Within optB88-vdW, a (100)-oriented SrRhGa surface (P4/nmm) (4.4 Å thick film) (remark: doubtful) is found to have a work function φ of 2.7 eV.
B substituting for Sn in cubic BaSnO3 (Pm-3m) (1 in 8) was studied in HSE06, where its calculated width of the largest electronic gap close to E_F equals 2.067 eV, its calculated ε(lowest unoccupied) − ε(highest occupied) equals 0.000 eV, its total spin moment per cell equals 1 Bohr magnetons and its maximum site-projected spin moment equals 0.226 Bohr magnetons. In the lab, undoped BaSnO3 (cubic perovskite, Pm-3m) shows a band gap of 2.95 eV (single crystal, optical transmission).
Within r2SCAN, the Cu_Ca defect (site 3 of 3) in breyite (CaSiO3) (site fraction 1/6) is found to have an energy of substitution of 6.8 eV.
Within PET-OMat-S (machine-learned potential), Nb substituting for Ta (next to 2 Ir and 6 W) in Ta4W3Ir (Pmmm) (1 in 16) is found to have an energy of substitution of 0.2 eV.
Pb5SSe4 (Immm) was studied in SevenNet-l3i5 (machine-learned potential), where its average volume per atom equals 29 Å³ per atom.
a (001)-oriented Ta2AlO6 surface (P42/mnm) (17.9 Å thick film) was studied in r2SCAN, where its γ_surf equals 1.6 J/m².
TiIr (Cmcm) was studied in SevenNet-l3i5 (machine-learned potential), where its average volume per atom equals 15 Å³ per atom. As measured, TiIr (P4/mmm) has a volume of 14.74 Å³/atom (diffraction).
ZnCdSn2Sb4 (I-4) was studied in GAM, where its transverse elastic wave velocity in the polycrystal equals 1.917 km/s and its Θ_D (elastic) equals 191.1 K.
Within r2SCAN, a neutral Sr interstitial in BaSr2Hf3O9 (P4/mmm) (30-atom cell) is found to have a largest displacement magnitude among host-lattice atoms of 1.444 angstrom.
Ga substituting for Pt in PtCu3 (Pm-3m) (1 in 8) was studied in r2SCAN, where its unit cell dimension a equals 3.679 angstrom, its average distance from the impurity site to the 12 nearest atoms equals 2.587 angstrom and its lattice volume change on a per-atom basis equals -0.355 %.
a (001)-oriented Co4InO8 surface (F-43m) (8.1 Å thick film) was studied in PBEsol, where its calculated E_gap equals 0.0 eV.
Within r²SCAN+D3(BJ)-ATM, the (100) surface of TiVAl2 (I4/mmm) (11.6 Å film) is found to have a work function φ of 4.2 eV.